Simulation summary

## wurtzite CdS (P6₃mc), (0001) biaxial strain, ε = -2.4%
revTPSS results
remark: without LO-TO splitting
highest phonon wavenumber at q = 0 (without LO–TO splitting): 296 cm^-1
expt.: CdS (F-43m): highest zone-centre phonon = 246 cm⁻¹ (film, 4.1 nm, 100 K, in situ resonant Raman)

## Li₂CdSiO₄ (C2/m), (001) biaxial strain, ε = +2.4%
DFT (PBE) results
conduction-band effective mass: 0.40 m0

## PdPt₃Ge₂Si₂ (Pm)
DFT (PBE) results
mean atomic volume: 16 Å³ per atom

## monoclinic RuP₄
r2SCAN meta-GGA results
cell parameter a: 4.697 Å
unit cell dimension b: 4.685 Å
lattice parameter c: 7.117 Å
crystallographic density D_x: 4.837 g/cc
average nearest-neighbor distance: 2.210 Å
lattice angle β of the conventional cell: 99.49 deg
expt.: density = 4.86 g/cm³ (r (CdP4 type), 298 K, X-ray density)